Calculated properties

ordered In0.5Al0.5P0.25Sb0.75 (space group Pmm2, no. 25); SevenNet-l3i5 (machine-learned potential); bulk elastic modulus: 47 GPa
Se4TaTi (space group P-6m2, no. 187); PBE+D3(BJ); bulk elastic modulus: 50 GPa
CCa3Te (space group Pm-3m, no. 221); DFT (PBEsol); bulk elastic modulus: 49 GPa
rock-salt InN (space group Fm-3m); PET-OMAD-S (machine-learned potential); bulk elastic modulus: 172 GPa; vs measured: bulk modulus = 170 GPa